DFT results

When La3Sn in Pm-3m, #221 is calculated with PBE, the a is 5.048 Å. Measurements on it find a = 5.125 Å (diffraction).
When a neutral vacant arsenic site in InAs (32-atom cell) is calculated with PBEsol (remark: doubtful), the net spin magnetisation per cell is 0.270 μ_B and the largest on-site spin moment is 0.015 μ_B.
When a substitutional zinc impurity at the cobalt site (next to 8 Co and 4 Mn) in MnCo6Pt in P4/mmm, #123 (16.7% Zn) is calculated with PW91, the near-Fermi-level density of states (DOS, window half-width ≈ 0.4 eV) is 1.205 states/eV per atom, the DOS spin polarization near EF is -37.22 %, the net spin magnetisation per cell is 10.82 μ_B and the largest on-site spin moment is 2.843 μ_B.
When a nanosheet of CdNi2Br6 in C2/m, #12 (1 layer) is calculated with rev-vdW-DF2, the ⟨dNN⟩ is 2.567 Å, the height difference Δz between the highest and lowest atoms is 3.120 Å, the a is 3.740 Å and the b-axis lattice constant is 19.68 Å.
When Li2CuW2O8 in P-1, #2 is calculated with LDA+U, the net magnetization is 0.08 μB/atom.
When the (0001) surface of Ga in R-3m (18.4 Å film) is calculated with PBEsol, the γ_surf is 0.80 J m⁻². When Ga (Cmce) is measured, the mean surface energy is 0.767 J/m² (283 to 293 K).
When the (100) VNbO4 surface in P-42_1m, #113 (7.1 Å film) is calculated with RPBE, the net magnetization is 0.33 μB/atom.
We ran PBE on the neutral oxygen interstitial in PdNiSi2 in Pmc2_1, #26 (32-atom cell) and found that its near-Fermi-level density of states (DOS, window half-width ≈ 0.4 eV) is 0.289 states/eV per atom.